Calculated properties

GGA-PBEsol gives ZrGeO$_{4}$ in #65 a lattice parameter a of 6.537 Å, a b-axis lattice constant of 6.678 Å, a c of 3.060 Å, a density of 5.664 g/cm^3 and an average nearest-neighbor distance of 1.942 Å. rev-vdW-DF2 gives WSTe in #6 a volume of 21.9 Å^3/atom. LDA predicts that MgCu2-type ZrZn$_{2}$ (pressurized to 2.5 GPa) has a volume of 15.2 Å^3/atom. In the lab, ZrZn2 (Fd-3m) at ambient pressure shows a volume of 16.86 Å³/atom (diffraction). LDA predicts that Al$_{8}$Te$_{4}$Se$_{3}$S in #156 has a computed minimum vertical band gap of 0.965 eV. GGA-PBEsol predicts that W$_{4}$C$_{3}$ in #166 has a formation enthalpy of 0.12 eV per atom. PBE+D3(BJ) gives SnBiBr in #156 a mean Fermi velocity ⟨v$_{F}$⟩ of 3.746 10⁵ m/s. MACE-MPA-0 (machine-learned potential) gives W2MoO9 in P-3m1 (+2.4% biaxial strain in the (0001) plane) a strain energy of 13.26 meV/atom and a mean in-plane stress σ$_{∥}$ (positive = tensile) of 6.081 GPa. PET-OMat-S (machine-learned potential) predicts that CoCu in C2/m has a formation enthalpy of 0.11 eV per atom. r²SCAN gives cubic perovskite CsCdF3 in Pm-3m (+2% biaxial strain in the (111) plane) a volume of 18.4 Å^3/atom. MS2 predicts that SnGe$_{4}$STe$_{4}$ in #160 (remark: doubtful: it includes the strain energy of another functional's geometry) has a formation enthalpy of -0.11 eV per atom. PET-OMat-S (machine-learned potential) predicts that GeHf$_{5}$N$_{8}$ in #82 (+2% equibiaxial strain in (001)) has a volume of 13.7 Å^3/atom. GW (G0W0@PBE) gives InGaN$_{2}$ in #156 a computed minimum vertical band gap of 0.979 eV. Measurements on In0.5Ga0.5N (alloy, wurtzite, P63mc) find a band gap of 1.75 eV (film, 295 K, optical absorption).